Formula  Space group  Case  Method  Remark  Result  experimental value
monoclinic ZnCdSn$_3$O$_8$  Cm  +1% uniaxial strain along [010]  r2SCAN  -  static permittivity 11.0  -
hexagonal Te$_2$Se  P6$_3$mc  +3% uniaxial strain along [1-100], other dimensions held  HSE06+D3  -  computed band gap 0.65 eV  -
rhombohedral BaCoF$_6$  R-3m  -  PET-OMat-S (machine-learned potential)  -  bulk modulus 46 GPa  -
half-Heusler TaIrSn  -  -  AK13  -  computed band gap 1.09 eV  optical gap = 2.4 eV (diffuse reflectance)
cubic Cs$_2$AgGaCl$_6$  Fm-3m  -  r2SCAN  without LO-TO splitting  top optical phonon 283 cm⁻¹  -
monoclinic Cu$_2$Al$_2$SSe$_3$  C2  -  PBEsol  without LO-TO splitting  top optical phonon 405 cm⁻¹  -
tetragonal Er$_2$AsO$_2$  I4/mmm  -  HSE06  -  net moment 1.19 μB per atom  -
tetragonal Ga$_2$At$_3$  I4$_1$/amd  +1.5% biaxial strain in the (110) plane, other dimensions held  LDA  doubtful  density of states within about 0.2 eV of the Fermi level 0.147 states/eV per atom  -
triclinic Ru$_3$As$_2$P$_{10}$  P1  -  HSE06  -  volume 15.9 Å³ per atom  -
tetragonal Hf$_2$MoPd  P4/mmm  -  PBEsol  without LO-TO splitting  top optical phonon 204 cm⁻¹  -
tetragonal Zr$_2$NbAg  P4/mmm  -  MACE-MPA-0 (machine-learned potential)  -  elastic constant C44 34.60 GPa; Poisson's ratio (Hill average) 0.380; longitudinal speed of sound in a polycrystal 4.266 km/s; transverse speed of sound in a polycrystal 1.878 km/s; elastic Debye temperature 230.0 K  -
tetragonal Rb$_2$CdGeSe$_4$  I-42m  -  r2SCAN  -  static permittivity 8.1  -
CuAu-ordered CuGaS2  P-4m2  -  RPA@r2SCAN  -  energy of formation -0.81 eV per atom  -
monoclinic OsHBr$_6$  C2/m  -  HSE06+D3(BJ)  -  net moment 0.00 μB per atom  -
monoclinic Ga$_2$Al$_2$Bi$_3$Sb  C2  -  mTASK  -  computed band gap 0.24 eV  -
hexagonal Si$_3$C  P6$_3$mc  on the lattice of Ge3C  PBEsol  -  computed band gap 0.00 eV  -
monoclinic MnSnS$_4$  P2/m  +1.5% shear strain between [010] and [001]  vdW-DF-C09  -  net moment 0.49 μB per atom  -
rhombohedral Cu$_3$Si$_2$  R-3m  -  HSE06  -  bulk modulus 124 GPa  -
monoclinic Mg$_2$Si$_2$AsP$_3$  C2  -  SCAN+rVV10  -  mean electron mass 0.34 electron masses  -
Nb5Ru  P4/mmm  +1.6% uniaxial strain along [100]  PET-OMat-S (machine-learned potential)  -  volume 17.6 Å³ per atom  -
La2Bi2O4SeS  Pm  -  HSE06+BSE  -  refractive index at 589 nm with excitons 2.748  -
rhombohedral Ta$_3$MnS$_8$  R-3m  -  rVV10  -  elastic constant C13 15.90 GPa; elastic constant C33 51.80 GPa; elastic constant C44 6.01 GPa; highest zone-centre vibration of the computed cell 359.4 cm⁻¹; largest spin moment on one atom 2.131 μB; energy of mixing from MnS2 and TaS2 in the R-3m structure 10.18 meV/atom  -
tetragonal Mg$_2$In  I4/mmm  -  HSE06  doubtful: it includes the strain energy of another functional's geometry  energy of formation -0.09 eV per atom  -
hexagonal Ni$_2$Ge  P6$_3$/mmc  -  HSE06  -  volume 11.5 Å³ per atom  -
rhombohedral Ag$_2$TlBiCl$_6$  R3  +1% biaxial strain in the (0001) plane  r2SCAN  -  lowest optical phonon at the zone centre (negative if imaginary) 33.78 cm⁻¹; mean electronic relative permittivity 3.947; long-wavelength refractive index (mean over directions) 1.987; birefringence (extraordinary less ordinary index) -0.048  -
rhombohedral KSnBr$_3$  R3c  -  r2SCAN  -  elastic constant C33 7.12 GPa; elastic constant C44 3.60 GPa; highest zone-centre vibration of the computed cell 174.3 cm⁻¹; Poisson's ratio (Hill average) 0.336; longitudinal speed of sound in a polycrystal 1.732 km/s; transverse speed of sound in a polycrystal 0.862 km/s  -
tetragonal Ir$_3$Si  I4/mcm  -  r2SCAN  -  lattice constant a 5.244 Å; lattice constant c 7.978 Å; density 18.31 g/cm³; mean distance to the nearest neighbour 2.468 Å; mean distance from Si to its 8 nearest neighbours 2.519 Å  a = 5.222, c = 7.954 Å (U3Si type), density = 18.511 g/cm³ (X-ray)
monoclinic Rb$_2$KTlI$_4$  P2/m  +2.4% uniaxial strain along [100]  rev-vdW-DF2  -  computed band gap 3.38 eV  -
vacancy-ordered double perovskite Rb$_2$SnCl$_6$  -  -1% uniaxial strain along [001]  HSE06  -  computed band gap 3.87 eV  unstrained Rb2SnCl6 (Fm-3m): optical gap = 4.42 eV (powder, diffuse reflectance)
tetragonal HfO$_2$  -  -2.4% biaxial strain in the (100) plane  revTPSS  -  computed band gap 4.52 eV  unstrained HfO2 (monoclinic, P21/c): band gap = 5.7 eV
tetragonal MgLaSn  P4/nmm  -  r2SCAN-L  -  density of states within about 0.2 eV of the Fermi level 0.910 states/eV per atom  -
orthorhombic Ca$_2$SnO$_4$  Pbam  -  HSE06+BSE  -  refractive index at 589 nm with excitons 1.982  -